Computed values

Ca6SnSiO2 (P4/mmm, #123), +2.4% equibiaxial strain in (110), other strain components zero | r2SCANh | calculated band gap 0.48 eV
MoNi4 (I4/m) | HISS+SOC | calculated band gap 0.00 eV [expt.: band gap 0 eV (metallic, no gap)]
MoZrNbN2 (R3m, #160), at the lattice parameters of HfZrNbN2 | BEEF-vdW | calculated band gap 0.00 eV
Zn3S2Se (P63mc, #186), P = 4 GPa | evGW0@r2SCAN | calculated band gap 3.43 eV
WN (P63mc), +1.6% biaxial strain in the (0001) plane | r²SCAN | calculated band gap 0.00 eV
La2Rh4FeBi3 (P-4m2, #115) | N12 (remark: not the ground state) | calculated band gap 0.00 eV
CoPtGe8 (C222, #21) | N12 | calculated band gap 0.00 eV
SrCu2GeSb2 (P-3m1, #164), +2% equibiaxial strain in (0001) | optB88-vdW | calculated band gap 0.00 eV
TaMo3Se8 (P-6m2, #187) | GFN1-xTB (tight binding) (remark: doubtful: it relaxed to a cell whose proportions differ from the given one's by over 8%) | calculated band gap 0.00 eV
TiPd2Co (P4/mmm, #123), at the lattice parameters of HfPd2Co | GGA-PBEsol | calculated band gap 0.00 eV
Ga2AlNSb2 (P3m1, #156) | BEEF-vdW | calculated band gap 0.00 eV
C8H6As2O2Te4 (P-1, #2), P = 1.5 GPa | r2SCAN+D3(BJ)+SOC | calculated band gap 0.00 eV